Computed values

AgCuZnGeTe4 (I-4); DFT (r2SCAN); average volume per atom 28.9 Å^3/atom
NaLi3B2F10 (C2/m), -0.5% isotropic strain within the (001) plane; DFT (r2SCAN); average volume per atom 10.6 Å^3/atom
Na2YBiTe4 (P2/m); PET-MAD-S 1.6 (machine-learned potential); average volume per atom 32.4 Å^3/atom
Cd5S2Te3 (R3m); DFT (r2SCAN); average volume per atom 31.1 Å^3/atom
Ag2Sc2S3Se (C2), -1% isotropic strain within the (001) plane; PET-OMAD-S (machine-learned potential); average volume per atom 23.9 Å^3/atom
WMo2 (P4/mmm); MS2; average volume per atom 15.6 Å^3/atom
TiVMo2O6 (R3); r2SCAN+D3(BJ)-ATM (remark: doubtful); average volume per atom 10.7 Å^3/atom
LaGa6Pd (P4/mmm); DFT-PBEsol; average volume per atom 18.6 Å^3/atom
Na2RuBr6 (Fm-3m); OFR2; average volume per atom 27.6 Å^3/atom
PtAu (P4/mmm), periodic 1/1 multilayer; r2SCAN+SOC; average volume per atom 16.3 Å^3/atom
CaSn2Se2S (Amm2); PET-OMat-S (machine-learned potential); average volume per atom 26.7 Å^3/atom
full-Heusler MnFe2Si, +1.5% [001] uniaxial strain; hybrid DFT (HSE06) (remark: doubtful); average volume per atom 12.1 Å^3/atom [measured: unstrained MnFe2Si (Fm-3m): volume 10.92 Å³/atom (diffraction)]
Ta6C5 (C2/m); hybrid DFT (HSE06); average volume per atom 11.9 Å^3/atom
BaPdCuGa (R3m); SCAN+rVV10; average volume per atom 22.8 Å^3/atom
RuCuAl (Fmmm); DFT-PBEsol; average volume per atom 13.2 Å^3/atom
CrCo2Al (Fm-3m); DFT-PBEsol; average volume per atom 11.2 Å^3/atom
WMo2C3 (Amm2); DFT-PBEsol; average volume per atom 10.2 Å^3/atom
2H-SnS2 (P-3m1); rev-vdW-DF2; average volume per atom 23.1 Å^3/atom
Tl2SCl6 (Fm-3m); DFT (r2SCAN); average volume per atom 26.1 Å^3/atom
Rb3NbSe3Te (R3m); DFT-PBEsol; average volume per atom 36.0 Å^3/atom
Ga3Al3As4Sb2 (Cm); HISS+SOC; average volume per atom 24.5 Å^3/atom
tantalum arsenide (I41md); r2SCAN50; average volume per atom 16.6 Å^3/atom
In2Ga2PSb3 (Cm), under 3 GPa; SevenNet-l3i5 (machine-learned potential); average volume per atom 28.5 Å^3/atom
LuAuTe2 (R-3m); PET-OMat-S (machine-learned potential); average volume per atom 36.5 Å^3/atom
Mg3Zr (P4/mmm); DFT (r2SCAN); average volume per atom 22.1 Å^3/atom
HgMoO4 (C2/c); r2SCAN+D3(BJ)-ATM; average volume per atom 13.6 Å^3/atom [measured: volume 13.58 Å³/atom (diffraction)]
tantala (Cmmm), under 9 GPa; optPBE-vdW; average volume per atom 13.7 Å^3/atom [measured: Ta2O5 (Pmmm) at ambient pressure: volume 12.73 Å³/atom (diffraction)]
AgCuAl2 (R3m); optB86b-vdW; average volume per atom 15.1 Å^3/atom
Zr5ScRu2Pt4 (I4mm); DFT-PBEsol; average volume per atom 17.6 Å^3/atom
Ca2Pd3Si (R-3m), +1% isotropic strain within the (11-20) plane; PET-OMat-S (machine-learned potential); average volume per atom 18.8 Å^3/atom
Y2Sc2O (P4/mmm); MACE-MPA-0 (machine-learned potential); average volume per atom 21.9 Å^3/atom
PtPd5As (P4/mmm); SCAN; average volume per atom 15.4 Å^3/atom